At the PBE+D3(BJ) level, PbZnNCl (space group P3m1, trigonal) shows a frequency of the lowest Γ-point optical mode (negative values denote imaginary frequencies) of 39.02 cm⁻¹.
According to r2SCAN, the lanthanum bismuth aluminum oxide LaBiAl₂O₆ (space group P4₂/mcm, tetragonal) has a volumetric mass density of 7.658 g cm⁻³, an average nearest-neighbor distance of 2.020 Å, a cell length a of 5.322 Å and a c-axis lattice parameter of 7.622 Å.
According to LDA, intermetallic BaHfNi₄Al₆ (space group P6/mmm, hexagonal) (+1.2% biaxial strain in the (0001) plane) has an electronic density of states near the Fermi level (within about 0.4 eV) of 0.608 states/eV per atom.
At the WC level, InGa2AlO6 (space group R3) shows an electron band mass of 0.23 m_e.
At the PBEsol level, Li2CdSnS4 (space group Pmn21) (+3.6% biaxial strain in the (001) plane) shows an atomic volume of 23.3 Å3/atom. Experimentally, unstrained Li2CdSnS4 (Pmn21) has a volume of 22.48 Å³/atom (296 K, diffraction).
According to WC, β-Ge3N4 (space group P63/m) has an enthalpy of formation of -0.22 eV/atom. In experiments on Ge3N4 (phase not stated), the formation enthalpy is -15.7 kcal/mol (298 K).
At the PBE level, InGaB₂N₄ (space group P3m1, trigonal) shows an electron band mass of 0.30 m_e.
According to PBE+D3(BJ), orthorhombic barium chloride has a Hill shear modulus of 12.59 GPa, an E_VRH of 33.47 GPa, a Poisson's ratio νH in the Hill approximation of 0.329, a longitudinal sound velocity vl (polycrystalline) of 3.537 km/s and a transverse sound velocity vt of the polycrystalline aggregate of 1.784 km/s.